Calculated properties

| crystal | symmetry | system | method | remark | result | measured |
|---|---|---|---|---|---|---|
| AgCu | #11 | - | TM | - | DOS within ~0.2 eV of EF 0.318 states/eV per atom | - |
| Cr3Hf2Ta3C8 | #10 | uniaxially strained by +4.5% along [001] | hybrid DFT (HSE06) | - | DOS within ~0.4 eV of EF 0.185 states/eV per atom; spin polarization near the Fermi level 31.03 %; largest local spin magnetic moment μ_spin 2.475 μB | - |
| CdBr3 | #5 | - | DFT (r2SCAN) | doubtful: it relaxed to a cell whose proportions differ from the given one's by over 8% | V/N 35.1 Å³/atom | - |
| Sn2CdO3 | #31 | - | DFT (LDA) | - | calculated smallest valence-to-conduction band gap at the same k-point 0.890 eV | - |
| C20H20S2 | #2 | under 2 GPa pressure | r2SCAN+D3(BJ) | - | calculated electronic band gap 2.65 eV | - |
| Pb4Zn2S3Te3 | #156 | under 3 GPa pressure | WC | - | calculated electronic band gap 0.39 eV | - |
| LaH2I | #166 | - | r2SCAN+rVV10 | - | V/N 20.8 Å³/atom | - |
| TiRhCoGa | #216 | - | PBEsol+DMFT | not the ground state | largest long-lived d-shell local moment in the paramagnetic state 0.581 μB; largest equal-time local magnetic moment of any d shell 1.548 μB; ratio of the quasiparticle effective mass to the band mass 1.791 | - |
| Ti4CrMoFe2 | #123 | - | DFT (PBEsol) | - | lowest zone-center optical phonon frequency (negative if imaginary) 166.3 cm^-1 | - |
| CuAg5Sn2 | Pm | -1.5% uniaxial strain along [001] | PET-OMat-S (machine-learned potential) | doubtful: this method may have relaxed the cell to another structure than the given one | energy relative to the unstrained structure -0.079 meV atom⁻¹; stress along the uniaxial loading direction (positive for tension) -0.221 GPa | - |
| CeIrAl4Si2 | #123 | - | mBEEF | - | spin polarization near the Fermi level 54.74 %; largest local spin magnetic moment μ_spin 0.934 μB | ordered moment 1.41 μB (tetragonal KCu4S3 type, for Ce, 3.2 K, neutron powder diffraction) |
| Ru4PtNi | #8 | Cm ordered phase, 50% dissimilar pairs | DFT (r2SCAN) | - | ρ 13.62 g cm⁻³; average nearest-neighbor distance ⟨dNN⟩ 2.597 Å; unit cell dimension a 10.83 Å; unit-cell parameter b 8.516 Å; c-axis lattice parameter 7.086 Å; conventional unit cell angle β 101.0 degrees | - |
| TaCoRh6 | #123 | - | SevenNet-l3i5 (machine-learned potential) | - | K0 240 GPa | - |
| Ca2NiAu3Ga4 | #115 | +3.6% (100) biaxial strain, out-of-plane dimension fixed | HISS | doubtful | energy relative to the unstrained structure 26.62 meV atom⁻¹ | - |
| Sr2HFBr2 | #115 | - | hybrid DFT (HSE06) | - | ρ 4.455 g cm⁻³; average nearest-neighbor distance ⟨dNN⟩ 2.749 Å; unit cell dimension a 4.225 Å; c-axis lattice parameter 7.413 Å; mean Sr-site bond distance (CN = 4) 2.510 Å | - |
| Fr2ZnCdAs2 | P-6m2 | +0.5% biaxial strain in the (0001) plane | DFT (r2SCAN) | - | energy relative to the unstrained structure 0.518 meV atom⁻¹; average in-plane normal stress (+ tensile, − compressive) 0.479 GPa | - |
| TiSn3S7Se | #160 | uniaxially strained by -2% along [0001] | WC | - | calculated electronic band gap 0.36 eV | - |
| HfTi2S4Se2 | #164 | - | HSEsol | - | calculated smallest valence-to-conduction band gap at the same k-point 0.763 eV | - |
| pseudobrookite-type magnesium dititanate | - | [010], [100] shear strain component = +1.8% | EV93 | - | calculated electronic band gap 2.95 eV | unstrained MgTi2O5 (Cmcm): band gap 3.6 eV (298 K) |
| Cr2Ru3Sn | #123 | at the lattice parameters of Cr2Ru3Al | DFT (PBEsol) | - | magnetic moment 0.45 Bohr magnetons per atom | - |
| IrIn6O12 | #148 | uniaxially strained by +0.5% along [0001] | DFT (r2SCAN) | - | calculated electronic band gap 0.00 eV | - |
| VNiSi | #62 | (010) in-plane biaxial strain of -3% | DFT (r2SCAN) | - | DOS within ~0.4 eV of EF 0.757 states/eV per atom; average in-plane normal stress (+ tensile, − compressive) -8.316 GPa | - |
| Cs4Sr2Cl4IBr3 | #38 | - | MGGAC | - | strong-absorption onset (α = 10 μm⁻¹) 6.516 eV; optical constant n at 193 nm 2.103 | - |
| MnGe2SSe2 | #44 | - | SOGGA11 | - | magnetic moment 0.83 Bohr magnetons per atom | - |